DFT results

[HSE03] Ba3Au2Zn2P4 (P-3m1): calculated band gap = 0.00 eV
[HSE06] TaNbVWTe8 (Cm), +3% (100) biaxial strain: calculated band gap = 0.00 eV
[PBEsol] Al2SiO5 (Cmcm), lattice fixed to that of Al2TiO5: calculated smallest direct gap = 4.539 eV [measured: unstrained Al2SiO5 (Pnma): band gap 9.1 eV (single crystal, XPS valence edge plus core-level electron energy loss onset)]
[PBEsol] FePt2Ga (I4/mmm), uniaxial [001] strain of +1%: density of states within about 0.2 eV of the Fermi level = 0.794 states/eV per atom, mean Fermi velocity = 3.065 10⁵ m/s, spin polarisation near the Fermi level = -67.55 %, largest spin moment on one atom = 2.900 μB, orbital moment of the most magnetic element = 0.025 μB, energy relative to the unstrained cell = 0.676 meV/atom
[HISS] MgRh4CoGa2 (P4/mmm), +1.2% shear deformation between [001] and [110]: calculated band gap = 0.00 eV
[PET-MAD-S 1.6 (machine-learned potential)] Mg4Zn3CdSe8 (C2): lowest optical phonon at the zone centre (negative if imaginary) = 48.87 cm⁻¹
[r2SCAN] ScVTa2O8 (P2), +1.5% biaxial strain in the (001) plane: largest spin moment on one atom = 1.833 μB, energy relative to the unstrained cell = 4.958 meV/atom, mean in-plane stress, positive in tension = 4.892 GPa
[DD-r2SCANH] Al2PAs (Pmn21), -1.2% uniaxial strain along [010]: calculated smallest direct gap = 2.487 eV
[TASK] InAl3Te4 (P63mc): mean electron mass = 0.41 electron masses
[r2SCAN] NiPdIn2 (Pmm2): lattice constant a = 3.214 Å, lattice constant b = 4.518 Å, lattice constant c = 13.49 Å, density = 10.04 g/cm³, mean distance to the nearest neighbour = 2.724 Å, shortest distance from Ni to its first shell of neighbours = 2.667 Å
[SOGGA] B3N2P (Fmm2) (remark: doubtful: it includes the strain energy of another functional's geometry): energy of formation = -0.51 eV per atom
[PBEsol] PdNi2AgIn6 (Pm): energy of formation = -0.21 eV per atom